First-principles data

Formula  Symmetry  System  Method  Remark  Result  measured
tetragonal InGaS2  I4/mcm, #140  -  r2SCAN  -  density of electronic states g(E) within roughly 0.4 eV on either side of the Fermi level 0.090 states/eV per atom  -
monoclinic Hf2VN2  C2/m, #12  -  r2SCAN  -  bulk modulus B 232 GPa  -
cubic MgScPtCu  F-43m, #216  Ni replacing Pt (Ni_Pt), 1 in 8  GAM  -  substitution energy E_sub 1.26 eV  -
Hf2ZrNi4Si4  Immm  -  HSE06  -  atomic volume 13.9 A^3/atom  -
tetragonal TaNi(001) surface  P4/nmm, #129  11.5 Å film  TM  doubtful: it includes the strain energy of another functional's geometry  γ_surf 3.76 J m⁻²  -
trigonal Cd3Hg3S4Te2  P3m1, #156  As replacing Te (As_Te) (site 1 of 2), 1 in 6  LDA  -  calculated HOMO-LUMO gap 0.000 eV  -
orthorhombic Na3Ca2TaO6  Fddd, #70  -  B3LYP  -  calculated largest spacing between adjacent energy levels near the Fermi level 6.272 eV; calculated HOMO-LUMO gap 6.272 eV  -
hexagonal MnCoGe  P63/mmc, #194  -  HSE06  -  density of electronic states g(E) within roughly 0.2 eV on either side of the Fermi level 0.218 states/eV per atom; degree of spin polarisation around EF 3.23 %; largest local spin magnetic moment μ_spin 3.768 μ_B  ordered moment = 2.4 μB (hexagonal Ni2In-type, for Mn, NMR)
SrAuAg  Pnma  -  optB88-vdW  doubtful  density of electronic states g(E) within roughly 0.4 eV on either side of the Fermi level 0.367 states/eV per atom  -
Co2Sn3  P63/mmc  (0001) surface, 6.3 Å film  HISS  doubtful  density of electronic states g(E) within roughly 0.2 eV on either side of the Fermi level 0.287 states/eV per atom  -
trigonal Ga5AlAs3Sb3  P3m1, #156  neutral As-on-Ga antisite defect (As_Ga) (site 3 of 5), 48-atom cell, from the pure elements  HSE06  doubtful: it includes the strain energy of another functional's geometry  formation enthalpy 1.92 eV  -
monoclinic Y3ScAl4O12  Pm, #6  -  r2SCAN  -  enthalpy of formation -3.62 eV per atom  -
tetragonal BaRh2GaAs(100) surface  I4mm, #107  4.2 Å film  r2SCAN  -  density of electronic states g(E) within roughly 0.2 eV on either side of the Fermi level 0.580 states/eV per atom  -
La4Sc  I4/mmm  -  r2SCAN  -  enthalpy of formation 0.03 eV per atom  -
InGaNAs  Pmc21  (110) surface, 16.4 Å film  r2SCAN  -  conduction band minimum below the vacuum level 4.70 eV  -
monoclinic Y6CuSe3S2  C2/m, #12  P replacing S (P_S), 1 in 8  r2SCAN  -  substitution energy E_sub 0.78 eV  -